DFT results

[DFT-PBE] RbVCl3 (P63/mmc, No. 194): highest spin moment of any atom = 2.606 μ_B; vs experiment: ordered moment 2.31 μB (for V, extrapolated to 0 K, by neutron scattering)
[GFN1-xTB (tight binding)] WMoS2Se2 (P-6m2): electron effective mass m* = 0.59 m₀
[DFT-PBEsol] Ta2Ga3 (P4/m): density of states N(E) averaged over approximately EF ± 0.2 eV = 0.480 states/eV per atom
[PBE+D3(BJ)] SbB5N6 (Amm2): D_calc = 3.449 g/cm3, average nearest-neighbor distance = 1.501 angstrom, unit cell dimension a = 6.505 angstrom, unit cell dimension b = 2.602 angstrom, c = 14.78 angstrom, mean Sb-site bond distance (CN = 3) = 1.981 angstrom
[rev-vdW-DF2] PdSbI (Pca21, No. 29): ΔEf = -0.3 eV atom⁻¹
[DFT-PBEsol] IrMoO5 (Amm2, No. 38), under biaxial strain of -2.4% in the (001) plane: density of states N(E) averaged over approximately EF ± 0.2 eV = 0.262 states/eV per atom, energy relative to the unstrained structure = 29.78 meV per atom, ⟨σ∥⟩ (tension positive) = -15.72 GPa
[DFT-PBE] SnCdSe2 (P4/mmm), +1.2% uniaxial strain along [001] (remark: doubtful): mean Fermi velocity ⟨vF⟩ = 6.617 10⁵ m/s
[PBE+U] La2CdVO6 (P21/c): net magnetization = 0.1 μ_B/atom
[DFT-PBE] PtNiGe2 (Pmc21, No. 26), under biaxial strain of -0.8% in the (001) plane: density of states N(E) averaged over approximately EF ± 0.2 eV = 0.290 states/eV per atom, energy relative to the unstrained structure = 1.164 meV per atom, ⟨σ∥⟩ (tension positive) = -1.356 GPa
[rev-vdW-DF2] Ta2O5 (tantalum pentoxide) (Pmmn, No. 59), ε_biax = -2.25% in the (100) plane, all other strains zero: electron effective mass m* = 0.40 m₀
[PET-OMAD-S (machine-learned potential)] beta-cristobalite silica (Fd-3m, No. 227), uniaxial strain ε = +1.2% along [001]: average volume per atom = 17 Å³/atom; vs experiment: unstrained SiO2 (Fd-3m): volume 15.04 Å³/atom (diffraction)
[MACE-MPA-0 (machine-learned potential)] wurtzite indium antimonide, 3 GPa: average volume per atom = 34 Å³/atom; vs experiment: InSb (F-43m) at ambient pressure: volume 33.85 Å³/atom (diffraction)